CaO₆Ru₂Sr (No. 121), under biaxial strain of -1.6% in the (001) plane; DFT-r2SCAN; spin polarisation near the Fermi level -93.76 %; largest spin moment on one atom 1.427 μB; energy relative to the unstrained cell 6.740 meV/atom; mean in-plane stress, positive in tension -5.447 GPa
CCo₂FeSn (No. 123), under biaxial strain of -0.75% in the (001) plane; DFT-PBE; spin polarisation near the Fermi level 2.11 %; largest spin moment on one atom 1.448 μB; energy relative to the unstrained cell 1.704 meV/atom; mean in-plane stress, positive in tension -3.254 GPa
CdCoO₂ (No. 26); DFT-PBEsol; spin polarisation near the Fermi level -87.19 %; largest spin moment on one atom 2.523 μB
Mn₃Pt (No. 221); DFT-PBEsol (remark: not the ground state); spin polarisation near the Fermi level 15.67 %; largest spin moment on one atom 0.544 μB; vs measured: ordered moment = 3 μB (for Mn, give or take 0.3, at 77 K, by neutron diffraction, on a powder)
EuN₂Sn (No. 156), under biaxial strain of +0.8% in the (0001) plane; DFT-PBEsol (remark: doubtful); spin polarisation near the Fermi level 88.62 %
LiMg₂Mn₃O₈ (No. 160), under biaxial strain of -3.6% in the (0001) plane; DFT-PBEsol (remark: doubtful: the average over energy may be far from the value at the Fermi level itself, and can even change the other way); spin polarisation near the Fermi level -97.87 %
O₄TiV (No. 65), under biaxial strain of +2% in the (001) plane; DFT (LDA); spin polarisation near the Fermi level 91.70 %; largest spin moment on one atom 0.879 μB
F₃Ti, nanosheet, in-plane εxx = εyy = -2%; DFT-PBEsol; spin polarisation near the Fermi level 100 %; largest spin moment on one atom 0.789 μB
O₆RuSr₂Zr (No. 53); DFT-PBE (remark: doubtful); spin polarisation near the Fermi level -64.23 %; largest spin moment on one atom 1.113 μB
γ-Co₂O₄Si; AM05+U; spin polarisation near the Fermi level -99.80 %; largest spin moment on one atom 2.698 μB; vs measured: Co2O4Si (olivine, Pnma): ordered moment = 3.37 μB (single crystal, for Co, 2.5 K, Co2 site (x,1/4,z), total moment, single-crystal neutron diffraction)
CrHf₂N₅Nb₂ (No. 160), (0001)-plane biaxial strain: -4.5%, cell clamped out of plane; DFT-PBEsol (remark: doubtful); spin polarisation near the Fermi level -7.30 %
Cu2HgSiO4 (P-3m1); DFT-PBE; spin polarisation near the Fermi level -44.92 %; largest spin moment on one atom 0.167 μB
Mg4CePtAg2 (R-3m); DFT-PBEsol; spin polarisation near the Fermi level 63.29 %; largest spin moment on one atom 0.781 μB
Li₂MoO₄Ti (No. 187); DFT-PBEsol; spin polarisation near the Fermi level -33.41 %
C₂CoFeLu₂ (No. 47); DFT-PBEsol; spin polarisation near the Fermi level -22.66 %; largest spin moment on one atom 1.075 μB
CeAlSn (I41md), -0.8% biaxial strain in the (001) plane; DFT-PBEsol; spin polarisation near the Fermi level 82.45 %; largest spin moment on one atom 0.772 μB; energy relative to the unstrained cell 1.019 meV/atom; mean in-plane stress, positive in tension -0.880 GPa